Formula	Symmetry	System	Theory	Result	measured
C6H11NO2	P-1	+0.5% uniaxial strain along [010]	r²SCAN+D3(BJ)	lattice constant a 5.049 Å; lattice constant b 6.370 Å; lattice constant c 10.79 Å; density 1.414 g/cm³; mean distance to the nearest neighbour 1.106 Å; shortest distance from O to its first shell of neighbours 1.256 Å	C6H11NO2 (P-1): a = 5.123, b = 6.374, c = 10.931 Å (293 K, X-ray diffraction, on the paper's own axes)
Al2CoTi	P4/mmm	-	DFT-r2SCAN	bulk modulus 149 GPa	-